Task: estimate the DFT-PBEsol result for Al4As3Sb (space group R3m) (+2% uniaxial strain along [0001], other dimensions held) (remark: doubtful).
Answer: electron effective mass m* 0.09 m_0

Q: What does G0W0+BSE give for rhombohedral GeCl3 (space group #148) (at a pressure of 4 GPa)?
A: The median photon energy of the optical transitions is 10.81 eV.

Task: estimate the DFT-PBEsol result for orthorhombic intermetallic PdSn4 (space group #68) ((001) biaxial strain, ε_∥ = +3%, ε_⊥ = 0) (remark: doubtful).
Answer: density of states N(E) averaged over approximately E_F ± 0.2 eV 0.423 states/eV per atom and elastic strain energy 17.87 meV/atom

Task: estimate the DFT-PBEsol result for Mg2SnSiN4 (space group I-42m) (-0.5% uniaxial strain along [001]).
Answer: cell volume per atom 12.1 Å³ per atom

Task: estimate the DFT-HSE06 result for tetragonal strontium copper oxide SrCu2O2 (space group #141) ((110) biaxial strain, ε = +1%).
Answer: calculated smallest valence-to-conduction band gap at the same k-point 3.188 eV
In experiments on unstrained SrCu2O2 (tetragonal, I41/amd), the band gap is 3.3 eV (direct).

Task: estimate the TASK result for tetragonal copper indium oxide Cu2InO4 (space group #88).
Answer: net spin moment 0.14 μB per atom

Task: estimate the r²SCAN+rVV10 result for trigonal cesium rubidium palladium carbide CsRbPdC2 (space group #156) (remark: doubtful).
Answer: reciprocal of the direction-averaged inverse hole effective mass 0.617 m_0

Task: estimate the r²SCAN+rVV10 result for orthorhombic scandium lead selenide ScPbSe3 (space group #36).
Answer: calculated band gap 0.00 eV

Q: What does rev-vdW-DF2 give for cubic ordered W0.5Mo0.5 (space group #227)?
A: The Hill-averaged Poisson ratio is 0.295, the polycrystalline longitudinal elastic wave velocity v_l is 5.681 km s⁻¹, the shear sound speed (polycrystalline) is 3.063 km s⁻¹ and the Debye characteristic temperature from elastic data is 405.2 K.

Task: estimate the MACE-MPA-0 (machine-learned potential) result for tetragonal nickel aluminum phosphide Ni12AlP3 (space group #123) (at a pressure of 3 GPa).
Answer: cell volume per atom 10.7 Å³ per atom

Q: What does PET-OMat-S (machine-learned potential) give for trigonal intermetallic Pd3In2 (space group #164) (remark: without LO-TO splitting)?
A: The maximum zone-center phonon frequency (no LO-TO splitting) is 174 cm^-1.

Q: What does r²SCAN+rVV10 give for Pd5Ag (space group P4/mmm)?
A: The density of states N(E) averaged over approximately E_F ± 0.2 eV is 1.615 states/eV per atom.

Q: What does DFT-PBEsol give for Fe2Se3 (space group R-3)?
A: The cell volume per atom is 16.1 Å³ per atom.

Q: What does GW (G0W0@LDA) give for W2S2SeTe (space group P3m1) (-3% biaxial strain in the (0001) plane, other dimensions held)?
A: The calculated smallest valence-to-conduction band gap at the same k-point is 1.732 eV.

Task: estimate the DFT-HSE06 result for orthorhombic intermetallic TaW3Pt2 (space group #65) (remark: without LO-TO splitting).
Answer: maximum zone-center phonon frequency (no LO-TO splitting) 222 cm^-1

Task: estimate the rev-vdW-DF2 result for orthorhombic intermetallic PdZn (space group #59).
Answer: density of states N(E) averaged over approximately E_F ± 0.2 eV 0.326 states/eV per atom and average band velocity magnitude at E_F 8.167 10⁵ m/s

Task: estimate the DFT-PBEsol result for BaLa2Nb2O9 (space group I4/mmm) (+1% uniaxial strain along [100]).
Answer: electron effective mass m* 0.42 m_0

Task: estimate the DFT-r2SCAN result for orthorhombic ordered In0.6Al0.4Sb0.8As0.2 (space group #44).
Answer: calculated band gap 0.57 eV

Q: What does GAM give for tetragonal intermetallic Co8Ga (space group #139)?
A: The net spin moment is 1.52 μB per atom.

Task: estimate the PET-MAD-S 1.6 (machine-learned potential) result for tetragonal intermetallic Ta4Nb3W (space group #123).
Answer: bulk modulus 133 GPa

Task: estimate the OFR2 result for tetragonal intermetallic Sc5RhZn4 (space group #123).
Answer: density of states N(E) averaged over approximately E_F ± 0.2 eV 0.773 states/eV per atom

Task: estimate the DFT-r2SCAN result for CaYCu2Ga (space group Imm2).
Answer: enthalpy of formation -0.36 eV per atom

Q: What does WC give for SrAuBi (space group P-6m2)?
A: The cell volume per atom is 29.9 Å³ per atom.
In the lab, SrAuBi (P63/mmc) shows a volume of 28.80 Å³/atom (diffraction).

Q: What does MACE-MPA-0 (machine-learned potential) give for tetragonal lead tin zirconium oxide Pb2SnZr3O9 (space group #123)?
A: The wavenumber of the lowest-lying optical phonon at the Brillouin zone centre (negative if imaginary) is -165.4 cm^-1.